DFT results

According to MACE-MPA-0 (machine-learned potential), Ca5Bi2OSe (P4/mmm) has a formation energy of -1.62 eV/atom.
According to r2SCAN+D3(BJ), VPtSe3Te (Cm, monoclinic) (biaxially strained by +3% in the (100) plane) has a lattice constant a of 12.78 Å, a lattice constant b of 3.786 Å, a lattice constant c of 6.230 Å, a density of 7.522 g/cm³, a mean distance to the nearest neighbour of 2.503 Å and a shortest distance from Te to its first shell of neighbours of 2.645 Å.
At the PBEsol level, LiGaSe2 (P-4m2) (remark: doubtful) shows a static dielectric constant of 9.0.
According to MACE-MPA-0 (machine-learned potential), TiIr4In3 (I4/mmm, tetragonal) (remark: without LO-TO splitting) has a highest zone-center phonon of 226 cm-1.
According to HSE06, Mg2Cd3SeTe4 (I4mm, tetragonal) has a computed band gap of 0.00 eV.
At the HSE12s+SOC level, Ca2La2Pd2CuAg (Cm) shows a computed band gap of 0.00 eV.
According to HSE06, CaMgZnSi2 (I-4m2, tetragonal) has a lowest optical phonon at the zone centre (negative if imaginary) of 69.03 cm⁻¹.
At the PET-OMat-S (machine-learned potential) level, Sc5Sb4Se (I4/m) shows a shear modulus (Hill average) of 35.96 GPa, a Young's modulus (Hill average) of 91.56 GPa, an elastic constant C11 of 139.1 GPa, an elastic constant C12 of 39.50 GPa, an elastic constant C13 of 23.51 GPa and an elastic constant C33 of 154.2 GPa.
At the MACE-MPA-0 (machine-learned potential) level, Mg5CuNi2O8 (P4/mmm, tetragonal) shows a volume of 9.6 Å³/atom.
According to r2SCAN+rVV10, Ti8AgPdZn2 (I4/mmm, tetragonal) has a computed band gap of 0.00 eV.
According to PBEsol, Mg6GeO8 (Fm-3m, cubic) has a volume of 9.9 Å³/atom.
According to AM05+SOC, Hf2VS6 (R-3, rhombohedral) (P = 2 GPa) (remark: doubtful) has a density of states within about 0.2 eV of the Fermi level of 0.494 states/eV per atom.
According to BEEF-vdW, Pt7Ag (Fm-3m) (remark: doubtful) has a density of states within about 0.2 eV of the Fermi level of 1.428 states/eV per atom.
According to AM05, Mg3ZnO4 (Pmmm, orthorhombic) (biaxially strained by +2% in the (100) plane) has an energy relative to the unstrained cell of 7.414 meV/atom and a mean in-plane stress, positive in tension of 6.676 GPa.
At the HSE06+D3 level, C3Br5AuClN (P21/m, monoclinic) (remark: doubtful: the cell's symmetry or starting geometry may have kept it from a lower structure) shows a computed band gap of 3.83 eV.
Experimentally, WC (P-6m2) has a = 2.9, c = 2.83 Å (hexagonal) and a density of 15.6 g/cm³ (ceramic, hot-pressed). According to r2SCAN, hexagonal tungsten carbide (P-6m2, hexagonal) has a lattice constant a of 2.912 Å, a lattice constant c of 2.837 Å, a density of 15.61 g/cm³, a mean distance to the nearest neighbour of 2.200 Å, a shortest distance from C to its first shell of neighbours of 2.200 Å and a longest distance from C to its first shell of neighbours of 2.200 Å.
At the HISS level, CH7P7O4 (Pc, monoclinic) shows a computed band gap of 2.15 eV.
According to r2SCAN, CsBe4Sb3 (P4/mmm, tetragonal) has a volume of 23.6 Å³/atom.
According to PBEsol, HgZn3Te4 (I-42m, tetragonal) has a hole mass (harmonic mean over directions) of 0.124 m_e, a shear modulus (Hill average) of 21.12 GPa, a Young's modulus (Hill average) of 55.29 GPa, an elastic constant C11 of 66.02 GPa and an elastic constant C12 of 39.51 GPa.
At the HSE06 level, Pb3F4Br2 (P-3m1, trigonal) shows a computed band gap of 4.49 eV.
According to r2SCAN, ZrRuCoAl (F-43m) (remark: without LO-TO splitting) has a highest zone-center phonon of 300 cm-1.
According to r2SCAN, Ge2Mg2S3Te (Cm, monoclinic) has a computed band gap of 0.92 eV.
According to PBEsol, Li4RhO4 (I4/m, tetragonal) has a bulk modulus of 62 GPa.
At the SevenNet-l3i5 (machine-learned potential) level, SrBaNb2O6 (P4/mmm, tetragonal) shows an elastic constant C44 of 53.10 GPa, a Poisson's ratio (Hill average) of 0.311, a longitudinal speed of sound in a polycrystal of 6.644 km/s, a transverse speed of sound in a polycrystal of 3.479 km/s and an elastic Debye temperature of 480.5 K.
According to AM05, GaB3N3P (Amm2, orthorhombic) (remark: doubtful: it includes the strain energy of another functional's geometry) has a formation energy of -0.33 eV/atom.
Experiment gives FeCl3 (R-3) a volume of 23.12 Å³/atom (diffraction). According to rev-vdW-DF2, molysite (FeCl3) (R-3) (remark: not the ground state) has a volume of 22.7 Å³/atom.
According to r2SCAN, AuBiOS (Cmme, orthorhombic) has a volume of 18.5 Å³/atom.
According to optB88-vdW, cubic BaTiO3 (Pm-3m) (at 8 GPa) (remark: doubtful) has a hole mass (harmonic mean over directions) of 1.083 m_e.
According to MS-PBEl, molybdenum trichloride (Pm-3m, cubic) (P = 1.5 GPa) has a reflectance at 589 nm of 13.18 %, a refractive index at 589 nm of 0.510, an extinction coefficient at 589 nm of 0.265 and a refractive index at 193 nm of 1.522.
At the OFR2 level, CaAg2Si2 (I4/mmm, tetragonal) shows a density of states within about 0.2 eV of the Fermi level of 0.282 states/eV per atom.
As measured, FeGaO3 (Pc2_1n, Pna21) has an ordered moment of 3.9 μB (for Fe, Fe1 site). According to PBEsol, FeGaO3 (P63/mmc) (spins up-up-down-down) has a largest spin moment on one atom of 4.059 μB and an energy relative to the parallel start of -3.243 meV per Fe atom.
At the SOGGA level, Cu2Ni2TeO6 (C2/m, monoclinic) shows a magnetic moment of 0.36 μB/atom.